DFT results

Formula & Space group & System & Theory & Remark & Result & experiment \\
\hline
Li2O & R-3m & Zn substituting for Li, under +1.6% of biaxial strain in the (111) plane, 1 in 16 & DFT-PBEsol & doubtful: the moment doesn't fit the electron count, so bands are partly filled on this k-mesh & calculated widest gap near the Fermi level 3.463 eV; calculated gap between filled and empty levels 0.000 eV & undoped Li2O (Fm-3m): band gap = 8.0 eV \\
La5YO9 & P3m1 & Zr substituting for La (site 1 of 5), 6.67% Zr & hybrid DFT (HSE06) & - & calculated widest gap near the Fermi level 4.943 eV; calculated gap between filled and empty levels 0.000 eV; net spin moment of the cell 1 μB; largest spin moment on one atom 0.077 μB & - \\
tetragonal NaAuF$_{4}$ (sodium tetrafluoroaurate) & I4/mcm, tetragonal & - & DFT (r2SCAN) & - & calculated widest gap near the Fermi level 2.462 eV; calculated gap between filled and empty levels 2.274 eV & - \\
orthorhombic MgCdZn$_{3}$Se$_{5}$ & Imm2, orthorhombic & - & DFT (r2SCAN) & - & calculated widest gap near the Fermi level 1.773 eV; calculated gap between filled and empty levels 1.773 eV & - \\
GeTiO$_{3}$ & - & Sb dopant on a Ge site (SbGe) in a sheet, doped with 16.7% antimony & DFT (LDA) & - & calculated widest gap near the Fermi level 1.582 eV; calculated gap between filled and empty levels 0.054 eV & - \\
GeH (germanium monohydride) & - & neutral missing H atom (VH) in a sheet, 36-atom supercell & DFT-PBEsol & - & calculated widest gap near the Fermi level 1.158 eV; calculated gap between filled and empty levels 0.000 eV & - \\
monoclinic Ga$_{2}$AlSb$_{3}$ & Cm, monoclinic & neutral antisite Ga on the Al sublattice (GaAl), 30-atom supercell & PBEsol+D3 & - & calculated widest gap near the Fermi level 0.372 eV; calculated gap between filled and empty levels 0.372 eV & - \\
t-zirconia & - & Bi dopant on a Zr site (BiZr), site fraction 1/8 & HSE06@PBE & - & calculated widest gap near the Fermi level 3.837 eV; calculated gap between filled and empty levels 0.813 eV; net spin moment of the cell 1 μB; largest spin moment on one atom 0.176 μB & undoped ZrO2 (tetragonal, P42/nmc): band gap = 5.8 eV \\
tetragonal ordered Zr$_{0.5}$Ti$_{0.5}$O$_{2}$ & I4$_{1}$/a, tetragonal & neutral interstitial H atom ($\mathrm{H_{i}}$), 24-atom supercell & DFT-PBEsol & - & calculated widest gap near the Fermi level 3.133 eV; calculated gap between filled and empty levels 0.000 eV & undoped Zr0.5Ti0.5O2 (alloy, Pbcn): band gap = 3.65 eV (diffuse reflectance at room temperature) \\
SnPtS2Se2 & Pm & - & DFT (LDA) & - & calculated widest gap near the Fermi level 0.582 eV; calculated gap between filled and empty levels 0.582 eV & - \\
hexagonal ordered W$_{0.5}$Mo$_{0.5}$Te$_{2}$ & P-6m2, hexagonal & neutral antisite Mo on the W sublattice (MoW), 24-atom supercell & PBE0@PBE & - & calculated widest gap near the Fermi level 1.794 eV; calculated gap between filled and empty levels 1.794 eV & - \\
cuprite cuprous oxide & - & Cl dopant on an O site (ClO), site fraction 1/8 & DFT (LDA) & - & calculated widest gap near the Fermi level 0.431 eV; calculated gap between filled and empty levels 0.000 eV & undoped Cu2O (Pn-3m): band gap = 2.17 eV (0 K, direct) \\
monoclinic ordered Ga$_{1.5}$Al$_{0.5}$O$_{3}$ & Cm, monoclinic & neutral missing O atom (VO) (site 6 of 6), 30-atom supercell & HSE06@PBE & - & calculated widest gap near the Fermi level 3.180 eV; calculated gap between filled and empty levels 3.180 eV & Ga1.5Al0.5O3 (alloy, monoclinic beta, C2/m): band gap = 5.15 eV (film, XPS energy loss onset) \\
anatase HfO2 & I41/amd & - & HSE06@PBE & - & calculated widest gap near the Fermi level 6.246 eV; calculated gap between filled and empty levels 6.246 eV & HfO2 (phase not stated): band gap = 5.6 eV (approximate, gate dielectric) \\
hexagonal MoSSe & P-6m2, hexagonal & neutral antisite Se on the Mo sublattice (SeMo) (next to 6 S), 24-atom supercell & PBE0 & doubtful & calculated widest gap near the Fermi level 1.243 eV & MoSSe (P3m1): optical gap = 1.68 eV (film, 1 layer, photoluminescence) \\
tetragonal ScGe$_{2}$NbO$_{8}$ & I-4, tetragonal & - & PBE0 & - & calculated widest gap near the Fermi level 5.308 eV; calculated gap between filled and empty levels 5.308 eV & - \\
orthorhombic Ca$_{2}$In$_{2}$O$_{5}$ & Ima2, orthorhombic & Hg dopant on an In site (HgIn) (4-fold site), site fraction 1/8 & DFT-PBEsol & doubtful: the moment doesn't fit the electron count, so bands are partly filled on this k-mesh & calculated widest gap near the Fermi level 1.128 eV; calculated gap between filled and empty levels 0.000 eV & - \\
monoclinic MgZnSi$_{2}$N$_{4}$ & P2$_{1}$, monoclinic & neutral missing N atom (VN) (site 1 of 4), 32-atom supercell & hybrid DFT (HSE06) & - & calculated widest gap near the Fermi level 1.774 eV; calculated gap between filled and empty levels 1.327 eV; net spin moment of the cell 1 μB; largest spin moment on one atom 0.069 μB & - \\
monoclinic BiSbSeTe$_{2}$ & P2/m, monoclinic & - & r²SCAN+D3(BJ) & - & calculated widest gap near the Fermi level 0.322 eV; calculated gap between filled and empty levels 0.322 eV & - \\
orthorhombic PbTi$_{3}$O$_{8}$ & Cmmm, orthorhombic & Al dopant on a Pb site (AlPb), site fraction 1/4 & DFT-PBEsol & - & calculated widest gap near the Fermi level 1.054 eV; calculated gap between filled and empty levels 0.000 eV & - \\
orthorhombic AgCuS (silver copper sulfide) & Cmcm, orthorhombic & - & SCAN & - & calculated widest gap near the Fermi level 0.402 eV; calculated gap between filled and empty levels 0.402 eV & AgCuS (room-temperature orthorhombic (beta), Cmc21): band gap = 0.9 eV (optical diffuse reflectance) \\
triclinic Mg$_{5}$Zn$_{2}$O$_{7}$ & P-1, triclinic & neutral interstitial H atom ($\mathrm{H_{i}}$), 28-atom supercell & PBE+D3(BJ) & - & calculated widest gap near the Fermi level 2.467 eV; calculated gap between filled and empty levels 0.000 eV & - \\
18R-zinc sulfide & R3m, rhombohedral & - & mBJ & - & calculated widest gap near the Fermi level 3.818 eV; calculated gap between filled and empty levels 3.818 eV & ZnS (β (cubic)): band gap = 3.6 eV (direct) \\
rhombohedral AlGaZnO$_{4}$ & R3m, rhombohedral & N dopant on an O site (NO) (next to 3 Ga), doped with 25% nitrogen & PW91 & - & calculated widest gap near the Fermi level 1.733 eV; calculated gap between filled and empty levels 0.000 eV & - \\
trigonal ordered Sn$_{0.2}$Si$_{0.8}$C & P3m1, trigonal & Ge dopant on a Si site (GeSi) (site 4 of 4), site fraction 1/16 & DFT-PBEsol & - & calculated widest gap near the Fermi level 0.953 eV; calculated gap between filled and empty levels 0.953 eV & - \\
GaAl3P2As2 & Pm & Sn substituting for Ga, 1 in 4 & DFT-PBEsol & - & calculated widest gap near the Fermi level 0.926 eV; calculated gap between filled and empty levels 0.000 eV & - \\
GeSSe & Cc & Ga substituting for Ge, 12.5% Ga & DFT-PBE & doubtful: the moment doesn't fit the electron count, so bands are partly filled on this k-mesh & calculated widest gap near the Fermi level 1.787 eV; calculated gap between filled and empty levels 0.000 eV & - \\
Al2S3 & R-3c & - & DFT (r2SCAN) & - & calculated widest gap near the Fermi level 2.886 eV; calculated gap between filled and empty levels 2.886 eV & Al2S3 (α, P61): band gap = 4.1 eV (300 K) \\
Ga5AlN6 & Cm & P substituting for N (site 3 of 6), 1 in 18 & DFT (LDA) & - & calculated widest gap near the Fermi level 1.809 eV; calculated gap between filled and empty levels 1.809 eV & - \\
trigonal In$_{2}$GaPAs$_{2}$ & P3m1, trigonal & - & hybrid DFT (HSE06) & - & calculated widest gap near the Fermi level 0.535 eV; calculated gap between filled and empty levels 0.535 eV & - \\
alpha-Si3N4 & P31c & O substituting for N (site 2 of 4), 1 in 16 & DFT-PBE & - & calculated widest gap near the Fermi level 4.427 eV; calculated gap between filled and empty levels 0.000 eV & undoped Si3N4 (P31c): optical gap = 5.6 eV (powder, diffuse reflectance edge) \\
Sb$_{3}$GaSe$_{4}$Te$_{2}$ & - & two-dimensional structure & HSEsol & - & calculated widest gap near the Fermi level 0.843 eV; calculated gap between filled and empty levels 0.843 eV & - \\